When Co1 La2 O4 in I4/mmm, no. 139 (-1.2% isotropic strain within the (001) plane) is calculated with PBEsol, the a-axis length is 3.721 angstrom, the c-axis length is 12.81 angstrom, the mass per unit volume is 7.507 g/cc, the avg. NN distance r<sub>NN</sub> is 2.125 angstrom, the min. O–1NN distance is 1.860 angstrom and the longest O bond length in the first coordination shell is 2.369 angstrom.
We ran r2SCAN on Mo2 P4 Ta1 W1 in Pmm2, no. 25 and found that its a-axis length is 3.211 angstrom, its lattice parameter b is 3.253 angstrom, its c-axis length is 11.32 angstrom, its mass per unit volume is 9.555 g/cc, its avg. NN distance r<sub>NN</sub> is 2.467 angstrom and its min. Mo–1NN distance is 2.454 angstrom.
We ran PBEsol on CoNi3 in Cmmm (+1% biaxial strain in the (001) plane) and found that its a-axis length is 4.942 angstrom, its lattice parameter b is 7.029 angstrom, its c-axis length is 2.423 angstrom, its mass per unit volume is 9.271 g/cc, its avg. NN distance r<sub>NN</sub> is 2.423 angstrom and its min. Co–1NN distance is 2.423 angstrom.
When wurtzite InSb in P6<sub>3</sub>mc, no. 186 (-1% isotropic strain within the (11-20) plane) is calculated with PBE, the a-axis length is 4.655 angstrom, the c-axis length is 7.623 angstrom, the mass per unit volume is 5.445 g/cc, the avg. NN distance r<sub>NN</sub> is 2.856 angstrom, the min. Sb–1NN distance is 2.856 angstrom and the longest Sb bond length in the first coordination shell is 2.864 angstrom. In the lab, InSb (P63mc) shows a = 4.571, c = 7.522 Å (nanostructure, X-ray diffraction). In the lab, unstrained InSb (cubic, F-43m) shows a density of 5.775 g/cm³ (300 K).
We ran PBE on scheelite-type KTcO4 in I41/a (at 6 GPa) and found that its a-axis length is 5.449 angstrom, its c-axis length is 12.23 angstrom, its mass per unit volume is 3.677 g/cc, its avg. NN distance r<sub>NN</sub> is 1.876 angstrom, its min. K–1NN distance is 2.655 angstrom and its longest K bond length in the first coordination shell is 2.699 angstrom. Experimentally, KTcO4 (scheelite, I41/a) at ambient pressure has a = 5.654 Å (X-ray diffraction).
When Gd2 Si2 Sn1 in P4/mbm, no. 127 is calculated with PBE+U, the a-axis length is 7.335 angstrom and the c-axis length is 4.242 angstrom.
When Hf1 O8 Si2 Sn1 in I-4m2, no. 119 is calculated with PBE, the a-axis length is 6.608 angstrom, the c-axis length is 6.055 angstrom, the mass per unit volume is 6.046 g/cc, the avg. NN distance r<sub>NN</sub> is 1.724 angstrom, the min. Si–1NN distance is 1.642 angstrom and the longest Si bond length in the first coordination shell is 1.645 angstrom.
We ran PBEsol on Co10 Fe3 Pt1 in P3m1, no. 156 (+1% isotropic strain within the (0001) plane) and found that its a-axis length is 2.534 angstrom, its c-axis length is 28.16 angstrom, its mass per unit volume is 10.10 g/cc, its avg. NN distance r<sub>NN</sub> is 2.447 angstrom, its min. Co–1NN distance is 2.409 angstrom and its longest Co bond length in the first coordination shell is 2.660 angstrom.